Calculated properties

compound & space group & system & method & calculated E_gap [eV] & expt. \\
\hline
cubic potassium bismuthide & Fm-3m, no. 225 & - & GW (G0W0 from PBE) & 0.77 & - \\
W2MoSi6 & C222, no. 21 & +2% biaxial strain in the (001) plane & mBJ & 0.00 & - \\
ZrPtS4 & - & 2D form, +0.8% uniaxial strain along a shortest lattice vector & revPBE & 0.79 & - \\
Fe5B2Si & I4/mcm, no. 140 & +1.5% uniaxial strain along [001] & revTPSS & 0.00 & unstrained Fe5B2Si (I4/mcm): band gap 0 eV (metallic, no gap) \\
rhombohedral perovskite lanthanum gallate & - & - & HSE06 hybrid DFT & 5.06 & LaGaO3 (orthorhombic perovskite, Pnma): band gap 4.4 eV \\
Y2Co8GaAl & Cmmm & - & DFT (PBEsol) & 0.00 & - \\
Sc2O3 (scandium oxide) & R-3c, no. 167 & -1% uniaxial strain along [1-100] & DFT-LDA & 4.16 & unstrained Sc2O3 (Ia-3): band gap 6.0 eV (approximate) \\
WSeTe & - & 2D form, +0.5% uniaxial strain along a shortest lattice vector & DFT (PBE) & 1.41 & - \\
InGa3S4 & P3m1, no. 156 & - & RPBE+D3 & 1.41 & - \\
CuCrS2 (copper chromium disulfide) & R-3m, no. 166 & - & r2SCAN meta-GGA & 1.16 & CuCrS2 (R3m): band gap 0.83 eV (nanostructure, UV-vis-NIR absorption) \\
Ga2AlP3 & P3m1 & -1.2% uniaxial strain along [1-100] & HSE06@PBE & 2.13 & - \\
Ba2AlNbO6 (barium aluminum niobate) & P4/mmm, no. 123 & at 7.5 GPa & r2SCAN+rVV10 & 0.66 & - \\
PbSnO2 & R3m, no. 160 & - & HSE06@PBE & 1.72 & - \\
PtPdNi2Si4 & Pm, no. 6 & - & RPBE & 0.00 & - \\
LiBGeO4 & I-4, no. 82 & +3% shear strain between [110] and [001] & HSE06@PBE & 6.42 & - \\
W2MoSnS8 & P-6m2, no. 187 & - & DFT-LDA & 0.00 & - \\